First-principles data

TaV2 Laves phase (space group Fd-3m), under biaxial strain of +3% in the (001) plane; r2SCAN; average volume per atom 15.2 Å³ per atom; vs observed: unstrained TaV2 (Fd-3m): volume = 15.29 Å³/atom (diffraction)